Calculated properties

crystal & symmetry & case & theory & average volume per atom [Å³/atom] & observed \\
\hline
HfO2 & Pca21 & +1.2% biaxial strain in the (001) plane & SevenNet-l3i5 (machine-learned potential) & 11.5 & unstrained HfO2 (P21/c): volume 11.53 Å³/atom (diffraction) \\
Cu$_2$NiZr$_2$F$_{14}$ & C2/m, no. 12 & - & PBE+U & 13.9 & - \\
WMoS$_3$Se & Cm, no. 8 & (100) plane strained biaxially by +0.75% & r2SCAN+D3(BJ) & 18.8 & - \\
BaCaTi$_2$O$_6$ & P4mm, no. 99 & (001) plane strained biaxially by -1% & MACE-MPA-0 (machine-learned potential) & 13.2 & - \\
Ba2CaTeO6 & Fm-3m & at 12 GPa & PET-OMat-S+D3(BJ) (machine-learned potential) & 13.8 & - \\
NiFe$_5$Pt$_2$ & Cmmm, no. 65 & - & MACE-MPA-0 (machine-learned potential) & 13.0 & - \\
PtNiGeSi & Pmc21 & -0.5% biaxial strain in the (001) plane & DFT-PBEsol & 14.0 & - \\
4H-GeC & - & (0001) plane strained biaxially by +2% & GFN1-xTB (tight binding) & 12.8 & - \\
Ta$_2$NbSi$_6$ & C222, no. 21 & - & SevenNet-l3i5 (machine-learned potential) & 14.7 & - \\
LiMg6MnO8 & P4/mmm & - & PET-OMat-S (machine-learned potential) & 9.6 & - \\
InGaAl2O6 & Cm & - & DFT-PBEsol & 10.8 & - \\
TiO2(B) & C2/m & - & GFN1-xTB (tight binding) & 10.6 & TiO2 (P42/mnm): volume 10.39 Å³/atom (diffraction) \\
HfZrN$_2$ & P-6m2, no. 187 & - & DFT-PBEsol & 11.6 & - \\
ScGe$_2$SbTe$_5$ & P3m1, no. 156 & - & rev-vdW-DF2 & 29.2 & - \\
Zn$_2$HfSnO$_6$ & R3, no. 146 & 4 GPa & DFT-PBEsol & 11.1 & - \\
SiPb & I-4m2 & - & DFT-PBE & 24.5 & - \\
beta-tridymite SiO$_2$ & - & - & DFT-PBEsol & 17.0 & volume 15.23 Å³/atom (diffraction) \\
HfZrTi$_2$O$_8$ & C222, no. 21 & (100) plane strained biaxially by -1% & vdW-DF & 13.3 & - \\
Cs$_6$OCl$_4$ & R-3c, no. 167 & - & DFT-PBEsol & 37.3 & volume 38.18 Å³/atom (diffraction) \\
PbPt$_2$S$_2$Te & P-4m2, no. 115 & - & DFT-PBE & 25.1 & - \\
Ga-jadeite (NaGaSi$_2$O$_6$) & - & uniaxially strained by +0.75% along [100] & PET-OMAD-S (machine-learned potential) & 10.6 & unstrained NaGaSi2O6 (C2/c): volume 10.43 Å³/atom (295 K, diffraction) \\
PbHg3SeTe3 & P4/mmm & - & DFT-PBEsol & 27.6 & - \\
Nb$_4$CoP & P4/mcc, no. 124 & - & MACE-MPA-0 (machine-learned potential) & 15.8 & volume 15.58 Å³/atom (diffraction) \\
Ga$_2$AlP$_3$ & P3m1, no. 156 & - & PET-MAD-S 1.6 (machine-learned potential) & 20.3 & - \\
In$_2$AlAs$_3$ & P3m1, no. 156 & - & SevenNet-0 (machine-learned potential) & 27.5 & - \\
MgZn3Te4 & Cm & - & MACE-MPA-0 (machine-learned potential) & 31.1 & - \\
Ba2LaSbO6 & Fm-3m & - & MACE-MPA-0+D3(BJ) (machine-learned potential) & 16.4 & - \\
VMoN$_2$ & P-6m2, no. 187 & (0001) plane strained biaxially by +2% & DFT-PBEsol & 9.4 & - \\
Sc2GaN3 & I4/mmm & - & WC & 10.8 & - \\
WSSe & P-6m2, no. 187 & (0001) plane strained biaxially by +2% & PBE+D3(BJ) & 19.2 & - \\
Cu$_2$AlSb & Pmn2$_1$, no. 31 & uniaxially strained by +3% along [001] & PET-OMat-S (machine-learned potential) & 16.9 & - \\
Zr$_4$Al$_3$C$_6$ & P6$_3$/mmc, no. 194 & - & DFT-PBEsol & 12.1 & - \\